At the r²SCAN+rVV10 level, a Se_S center (site 4 of 4) in Zr2TiVS8 (P2/m) (1 in every 16 substituted) shows a density of states within about 0.4 eV of the Fermi level of 0.192 states/eV per atom, a spin polarisation near the Fermi level of 83.50 %, a net spin moment of the cell of 2.001 μB and a largest spin moment on one atom of 1.486 μB. At the DFT-PBEsol level, LaScPt2Zn (I-4m2) shows a density of states within about 0.2 eV of the Fermi level of 0.700 states/eV per atom. According to OFR2, a Vac_Zr^× center in Mg3ZrIr4 (P4/mmm) (32-atom cell, chemical potentials of the pure elements) (remark: doubtful: it includes the strain energy of another functional's geometry) has a formation energy of 6.36 eV. At the DFT-HSE06 level, LaRu2Si2N(100) surface (I4/mmm) (d_slab = 10.2 Å) shows a work function of 4.35 eV. According to DFT-r2SCAN, a Ga_P^× center (site 3 of 3) in Ga2Al2NP3 (P1) (32-atom cell, chemical potentials of the pure elements) has a formation energy of 3.14 eV. According to vdW-DF3-opt1, the (001) surface plane of barium triselenide (BaSe3) (Cmcm) (d_slab = 5.8 Å) has a calculated smallest direct gap of 0.835 eV. As measured, bulk BaSe3 (P-421m) has a smallest direct gap of 1.7 eV (powder, optical absorption edge). At the HISS level, Cs2CaI4(100) surface (I4/mmm) (d_slab = 12.1 Å) shows a calculated band gap of 5.00 eV. At the PET-OMat-S+D3(BJ) (machine-learned potential) level, a neutral In vacancy in zinc-blende InAs (F-43m) (32-atom cell, In-rich) shows a formation energy of 3.04 eV. According to DFT-HSE06, a Vac_Ca^× center in CaP2N4 (Cc) (calculated in a cell of 28 atoms) (remark: doubtful) has a net spin moment of the cell of 0.001 μB. According to BEEF-vdW, CuIn(10-10) surface (P6/mmm) (d_slab = 15.3 Å) (remark: doubtful) has a density of states within about 0.2 eV of the Fermi level of 0.388 states/eV per atom. At the DFT-r2SCAN level, an Al_Ga^× center in InGa2Al5N8 (C222) (calculated in a cell of 32 atoms) shows an onset of strong absorption (10 per μm) of 4.378 eV, a reflectance at 589 nm of 14.66 %, a refractive index at 589 nm of 2.241, an extinction coefficient at 589 nm of 0.000, a refractive index at 193 nm of 2.880 and an extinction coefficient at 193 nm of 0.818. At the HSE12 level, alpha-cuprous aluminum tetrabromide(101) surface (d_slab = 10.0 Å) shows a calculated smallest direct gap of 4.777 eV. In experiments on bulk CuAlBr4 (P-42c), the optical gap is 4.39 eV (powder, diffuse reflectance onset). According to DFT-PBEsol, a (001) film of elemental rhodium (Rh) (roughly 9 Å in thickness, outermost Rh sites occupied by Ni) has a mean distance to the nearest neighbour of 2.537 Å, a height between the outermost atoms of 7.066 Å and a distance from a replaced site to the nearest atom of the rest of the film of 2.501 Å. According to DFT-HSE06, the (001) surface of SrMg4Ag2 (P42/mnm) (11.4 Å film) (remark: doubtful: it includes the strain energy of another functional's geometry) has a surface energy of 0.77 J/m². According to DFT-PBEsol, Bi4S3O3 (Cc) has a hole mass (harmonic mean over directions) of 0.949 m_e. At the N12 level, MgZnSi2O6(001) surface (C2/c) (d_slab = 7.4 Å) (remark: doubtful: it includes the strain energy of another functional's geometry) shows a surface energy of 1.41 J/m². At the DFT-PBEsol level, LuAlTa2O8 (P2) shows a volume of 11.3 Å³ per atom. According to HSE03+SOC, BaMgAgGa (R3m) has a calculated band gap of 0.00 eV. According to DFT-r2SCAN, a Sn_Ti center in Ba3Ti2O6 (I4/mmm) (1 in every 6 substituted) (remark: doubtful: the average over energy may be far from the value at the Fermi level itself, and can even change the other way) has a density of states within about 0.4 eV of the Fermi level of 0.342 states/eV per atom. According to DFT-HSE06, Ca2AsH(100) surface (P4/nmm) (d_slab = 8.7 Å) has a calculated smallest direct gap of 2.104 eV. According to DFT (LDA), a Bi_Sb center in LaYSbTe (R3m) (1 in every 7 substituted) has a density of states within about 0.4 eV of the Fermi level of 0.424 states/eV per atom. At the DFT-HSE06 level, rubidium substituting for potassium in KIBr₆ (C2/m) (1 in 4) shows a calculated widest gap near the Fermi level of 2.323 eV and a calculated gap between filled and empty levels of 2.323 eV. According to MACE-MPA-0 (machine-learned potential), CdSbO2Cl (P21/m) has a volume of 18.6 Å³ per atom. At the DFT-PBEsol level, a Zr_Ta center in TaIrSi (Pnma) (1 in every 8 substituted) shows a density of states within about 0.4 eV of the Fermi level of 0.355 states/eV per atom.